How well do first-principles methods describe Mg3Nb6O11 (P-3m1)?

### Lattice constant c
| source | value | notes |
|---|---|---|
| hybrid DFT (HSE06) | 7.44 Å | calculated |
| DFT (PBEsol) | 7.464 Å | calculated |
| DFT (r2SCAN) | 7.466 Å | calculated |
| measured | 7.466 Å | single crystal, single-crystal X-ray diffraction |

### Volume
| source | value | notes |
|---|---|---|
| hybrid DFT (HSE06) | 11.71 Å³/atom | calculated |
| r²SCAN0 | 11.62 Å³/atom | calculated |
| DFT (PBEsol) | 11.69 Å³/atom | calculated |
| MACE-MPA-0 (machine-learned potential) | 12.29 Å³/atom | calculated |
| DFT (r2SCAN) | 11.83 Å³/atom | calculated |
| PET-OMat-S (machine-learned potential) | 12.24 Å³/atom | calculated |
| r²SCAN+rVV10 | 11.75 Å³/atom | calculated |
| DFT (PBE) | 12.05 Å³/atom | calculated |
| r²SCAN+U | 11.83 Å³/atom | calculated |
| measured | 11.80 Å³/atom | diffraction |

### Lattice constant a
| source | value | notes |
|---|---|---|
| DFT (PBEsol) | 6.019 Å | calculated |
| hybrid DFT (HSE06) | 6.023 Å | calculated |
| DFT (r2SCAN) | 6.049 Å | calculated |
| measured | 6.042 Å | diffraction |
| measured | 6.042 Å | single crystal, single-crystal X-ray diffraction |